Calculated properties

formula & symmetry & case & measured & theory & remark & result \\
\hline
LaSb2 & Cmcm, no. 63 & biaxial ε∥ = +0.5%, (001) plane & - & CHGNet 0.3.0 (machine-learned potential) & doubtful: it relaxed to a cell whose proportions differ from the given one's by over 8% & volume per atom 30 Å³ per atom \\
PNbS4 & I-4 & -2% biaxial strain in the (001) plane & - & PBEsol & - & relative change in the (001) interplanar spacing 2.072 % \\
MnFe2Co2 & Fmmm, no. 69 & biaxial ε∥ = +0.75%, (001) plane & - & PBE & - & net spin moment 2.1 Bohr magnetons per atom \\
W3Mo2Si10 & Fmmm & - & - & PBEsol & without LO-TO splitting & highest optical phonon frequency at Γ 446 cm-1 \\
CoCuSi2 & Pmn21, no. 31 & biaxial ε∥ = -1.5%, (100) plane & - & PBE & - & lattice parameter a 3.483 Å; cell length b 5.095 Å; cell parameter along the c axis 5.577 Å; density ρ 5.994 g/cm3; average nearest-neighbour interatomic distance 2.286 Å; shortest center-to-vertex distance in the Cu coordination polyhedron 2.272 Å \\
Ta3VS10 & Pm & - & - & r2SCAN & - & electronic density of states near the Fermi level (within about 0.4 eV) 0.341 states/eV per atom \\
ScYO3 & P63/mmc, no. 194 & pressure: 3 GPa & - & PBE & doubtful & mh* (harmonic average over directions) 2.190 m₀ \\
cubic SrTiO3 & Pm-3m & +2% uniaxial strain along [001], other dimensions held & unstrained SrTiO3 (Pm-3m): smallest direct gap = 3.85 eV (spectroscopic ellipsometry at room temperature) & B3LYP & - & calculated direct gap Eg,dir 3.851 eV \\
LiInO2 & P4/nmm & -1.5% biaxial strain in the (001) plane & - & PBE+D3(BJ) & - & relative change in the (001) interplanar spacing 1.010 % \\
NbWS3Se & P3m1, no. 156 & - & - & PBE+D3(BJ) & - & formation energy -1.0 eV per atom \\
LaAgO2 & R-3m, no. 166 & pressure: 10 GPa & - & revPBE+D3(BJ) & - & calculated electronic band gap 3.1 eV \\
In3GaAs2Bi2 & P-4m2, no. 115 & - & - & PBE & - & formation energy -0.1 eV per atom \\
Mg4OsN4 & P-43m, no. 215 & - & - & PBE & doubtful & electronic density of states near the Fermi level (within about 0.2 eV) 0.548 states/eV per atom \\
BaCaTi2O6 & P4/mmm, no. 123 & P4/mmm ordering, 67% unlike pairs & - & PBEsol & - & total-energy difference E − E(ordered Fm-3m) -7.074 meV per atom \\
α-Pt2Si & - & uniaxial [100] strain of +3.6% & - & CHGNet 0.3.0 (machine-learned potential) & - & lowest zone-centre optic mode frequency (negative when imaginary) 67.22 cm-1 \\
Li4AuCuSb2 & R3m, no. 160 & biaxial ε∥ = +3%, (0001) plane & - & PET-OMat-S (machine-learned potential) & without LO-TO splitting & highest optical phonon frequency at Γ 367 cm-1 \\